Calculated properties

Compound, Symmetry, Case, Functional, Remark, Result, measured
MoSSe, -, "free-standing 2D crystal, +1.6% uniaxial strain in its plane, at right angles to a shortest lattice vector", HSE06@PBE, doubtful, ionization potential 6.13 eV, -
KNaNiF4, I4mm, -, PW91, -, calculated band gap 1.77 eV, -
rhombohedral Nb4TaN5, "R-3m, rhombohedral", -, DFT (PBE), -, volume 10.8 Å³ per atom, -
TiVO4, Pmc21, -1% biaxial strain in the (001) plane, MACE-MPA-0 (machine-learned potential), -, volume 16.4 Å³ per atom, -
ScB7N8, P-6m2, -, PBE+D3(BJ), -, volume 9.9 Å³ per atom, -
HFeSe2, P-1, -, DFT (PBEsol), -, energy of formation -0.10 eV per atom, -
MoWTe4, -, free-standing 2D crystal, DFT (PBE), -, electron affinity 3.72 eV, -
trigonal AlGa5N6, "P31m, trigonal", -, HSE06@PBE, -, calculated smallest direct gap 3.335 eV, -
tetragonal Ru2Sr3O7, "I4/mmm, tetragonal", -0.75% biaxial strain in the (100) plane, PET-OMat-S (machine-learned potential), -, volume 13.3 Å³ per atom, unstrained Ru2Sr3O7 (I4/mmm): volume = 12.96 Å³/atom (diffraction)
trigonal Al2Nb3ZrC2, "P3m1, trigonal", at 1.5 GPa, DFT (PBEsol), -, volume 14.7 Å³ per atom, -
TaVMoSi6, P2, -, DFT (PBE), -, lattice constant a 4.672 Å; lattice constant b 6.488 Å; lattice constant c 4.681 Å; density 6.674 g/cm³; mean distance to the nearest neighbour 2.519 Å; β of the conventional cell 119.5 °, -
C, Ia-3, -1.2% biaxial strain in the (110) plane, PBE0@PBE, -, calculated smallest direct gap 4.212 eV, "unstrained C (diamond, Fd-3m): smallest direct gap = 7.3 eV (298 K)"
hexagonal NiCsCl3, "P63/mmc, hexagonal", -, DFT (PBEsol), -, volume 25.4 Å³ per atom, "volume = 25.93 Å³/atom (100 K, diffraction)"
trigonal SiSn, "P3m1, trigonal", -1% biaxial strain in the (11-20) plane, DFT (PBEsol), -, "density of states within about 0.2 eV of the Fermi level 0.179 states/eV per atom; energy relative to the unstrained cell 1.718 meV/atom; mean in-plane stress, positive in tension -1.036 GPa", -
trigonal Ge2SSe3, "P3m1, trigonal", -, DFT (r2SCAN), -, density of states within about 0.2 eV of the Fermi level 0.135 states/eV per atom, -
tetragonal CuTa2, "P4/mmm, tetragonal", -, PW91, -, elastic constant C13 138.6 GPa; elastic constant C33 244.4 GPa; elastic constant C44 44.35 GPa; Poisson's ratio (Hill average) 0.367; longitudinal speed of sound in a polycrystal 4.319 km/s; transverse speed of sound in a polycrystal 1.981 km/s, -
Li2TaNbO6, R-3, at 12 GPa, DFT (PBE), -, change in volume -6.984 %, -
B8 AlAs, -, -, DFT (PBEsol), -, density of states within about 0.2 eV of the Fermi level 0.206 states/eV per atom; mean Fermi velocity 6.506 10⁵ m/s; shear modulus (Hill average) 37.81 GPa; Young's modulus (Hill average) 99.59 GPa; energy relative to the Pa-3 structure 47.24 meV/atom; Poisson's ratio (Hill average) 0.317, "AlAs (F-43m): shear modulus = 44 GPa, Young's modulus = 116 GPa, Poisson's ratio = 0.27"
trigonal NbSiC2, "P3m1, trigonal", -, DFT (r2SCAN), -, density of states within about 0.2 eV of the Fermi level 0.191 states/eV per atom, -
tetragonal Sn3HfSe8, "I-42m, tetragonal", -, DFT (PBEsol), -, lattice constant a 6.394 Å; lattice constant c 14.64 Å; density 6.472 g/cm³; mean distance to the nearest neighbour 2.639 Å; shortest distance from Se to its first shell of neighbours 2.588 Å; longest distance from Se to its first shell of neighbours 3.106 Å, -
rhombohedral Al2BiScO6, "R3, rhombohedral", -, DFT (PBE), -, mean electron mass 0.83 electron masses, -
monoclinic Cd6SeTe5, "Cm, monoclinic", -, DFT (r2SCAN), doubtful: it includes the strain energy of another functional's geometry, energy of formation -0.59 eV per atom, -
MoW3S8, -, "free-standing 2D crystal, -2% uniaxial strain in its plane, at right angles to a shortest lattice vector", DFT (PBEsol), -, mean distance to the nearest neighbour 2.382 Å; height between the outermost atoms 3.149 Å; shortest distance from Mo to its first shell of neighbours 2.381 Å; longest distance from Mo to its first shell of neighbours 2.398 Å; transverse strain in the plane 0.460 %, -
cubic Ga4PN3, "P-43m, cubic", -, PET-OMat-S (machine-learned potential), -, lowest optical phonon at the zone centre (negative if imaginary) 149.6 cm⁻¹, -
tetragonal Sn5MgO6, "P4mm, tetragonal", +1.6% biaxial strain in the (001) plane, MS2, -, calculated band gap 0.55 eV, -
trigonal SnSiGe2, "P3m1, trigonal", -, DFT (PBEsol), -, volume 24.8 Å³ per atom, -
orthorhombic Zn3CaO4, "Amm2, orthorhombic", -, DFT (PBE), -, energy of formation -1.73 eV per atom, -
rhombohedral HfScH4, "R-3m, rhombohedral", -, PET-MAD-S 1.6 (machine-learned potential), without LO-TO splitting, top optical phonon 1395 cm⁻¹, -
Zr3Cl4F2, -, free-standing 2D crystal, DFT (PBEsol), -, hole mass (harmonic mean over directions) 0.495 m_e, -
tetragonal SnPb2Ge, "P-4m2, tetragonal", -, DFT (PBEsol), -, volume 34.8 Å³ per atom, -
tetragonal EuSi2, "I41/amd, tetragonal", -, revPBE, -, largest spin moment on one atom 6.636 μB, -
trigonal ScGe2InTe5, "P3m1, trigonal", -, DFT (LDA), -, energy of formation -0.43 eV per atom, -